We ran DFT (PBEsol) on neutral Pd on the Hf site (PdHf) (14-fold site) in Hf2Pd in Fd-3m (24-atom cell, Hf-rich) and found that its formation energy E_f is 0.84 eV.
We ran r²SCAN+rVV10 on Al substituting for Zn (site 4 of 5) in Sr2PtZn7 in C222 (1 in 21) (remark: doubtful: it includes the strain energy of another functional's geometry) and found that its ΔE_sub is -0.02 eV.
When Y2AgSe in Cmcm is calculated with PET-OMat-S (machine-learned potential), the formation energy from the elements is -1.06 eV/atom.
When Cs2TlCl5 in I4mm is calculated with DFT (PBEsol), the lowest q = 0 optical phonon frequency ν_opt (minus sign if imaginary) is 20.27 1/cm.
We ran MS1 on a Ta-for-Nb substitution (TaNb) in Ti4NbAl11 in P4mm (1 in 4) and found that its average DOS within approximately ±0.4 eV of the Fermi level is 0.399 states/eV per atom.
When ScPdCu3Ni in R3m is calculated with optPBE-vdW, the average DOS within approximately ±0.4 eV of the Fermi level is 0.485 states/eV per atom and the energy of mixing ΔE_mix (reference states: ScPdNi4 and ScPdCu4, both in space group F-43m) is -13.88 meV atom⁻¹.
When P substituting for Se (site 3 of 5) in NbW3Se5Te3 in P3m1 (1 in 15) is calculated with r²SCAN+rVV10, the ΔE_sub is 1.17 eV.
We ran HSEsol on the (100) facet of SrAc2S2H4 in I4/mmm (6.2 Å film) and found that its E_vac − E_VBM is 4.08 eV.
We ran HISS on the (100) facet of ordered CdSe0.4Te0.6 in Imm2 (9.0 Å film) (remark: doubtful: it includes the strain energy of another functional's geometry) and found that its γ_surf is 0.28 J m⁻².
We ran hybrid DFT (HSE06) on a Sn-for-Zn substitution (SnZn) in zinc silicate phase II (1 in 8) and found that its calculated widest gap in the density of states around EF is 2.861 eV and its calculated ε(lowest unoccupied) − ε(highest occupied) is 2.861 eV. In the lab, undoped Zn2SiO4 (willemite, R-3) shows a band gap of 5.4 eV.
When the (100) facet of Ag2CuSnSe4 in I-42m (11.4 Å film) is calculated with BEEF-vdW, the average DOS within approximately ±0.2 eV of the Fermi level is 0.456 states/eV per atom.
When an In-for-Hf substitution (InHf) in ordered Hf0.5Ti0.5Te2 in Imma (1 in 4) is calculated with DFT (PBEsol), the average DOS within approximately ±0.4 eV of the Fermi level is 0.464 states/eV per atom.
When the (11-20) facet of CsAcS2 in R-3m (8.9 Å film) is calculated with HLE17, the EA is 1.82 eV.
We ran SevenNet-l3i5+D3(BJ) (machine-learned potential) on coesite (silica) and found that its average volume per atom is 11.6 Å³ per atom. When SiO2 (C2/c) is measured, the volume is 12.71 Å³/atom (diffraction).
We ran r²SCAN+SOC on Hg substituting for In in In2AlN2As in Imm2 (1 in 10) and found that its ΔE_sub is 2.02 eV.
When the (11-20) facet of Pb2CdSnSe4 in R3m (6.3 Å film) is calculated with hybrid DFT (HSE06), the γ_surf is 0.36 J m⁻².
When the (10-10) surface of Y3PdAl3Si2 in P-62m (5.9 Å film) is calculated with DFT (r2SCAN), the average DOS within approximately ±0.2 eV of the Fermi level is 0.326 states/eV per atom.
We ran DFT (PBEsol) on Ru2PtAl3 in P4/mmm and found that its lowest q = 0 optical phonon frequency ν_opt (minus sign if imaginary) is 89.06 1/cm.
When Nb5GaSb2 in C2/c is calculated with DFT-LDA, the average DOS within approximately ±0.4 eV of the Fermi level is 0.589 states/eV per atom.
We ran rVV10 on RhMn3Se8 in P-3m1 and found that its average volume per atom is 20.9 Å³ per atom.
When the (100) facet of Zr2FeSi2 in P4/mbm (6.1 Å film) is calculated with optB88-vdW, the average DOS within approximately ±0.2 eV of the Fermi level is 0.833 states/eV per atom.
We ran DFT (r2SCAN) on the (110) facet of Ru3B in Cmcm (10.6 Å film) and found that its WF is 4.44 eV.
When the (001) facet of alpha-LiAlSi2O6 (9.8 Å film) is calculated with HISS, the E_vac − E_VBM is 8.09 eV.
When the (100) surface of CaZnAl in Imm2 (6.8 Å film) is calculated with EV93, the average DOS within approximately ±0.2 eV of the Fermi level is 0.650 states/eV per atom.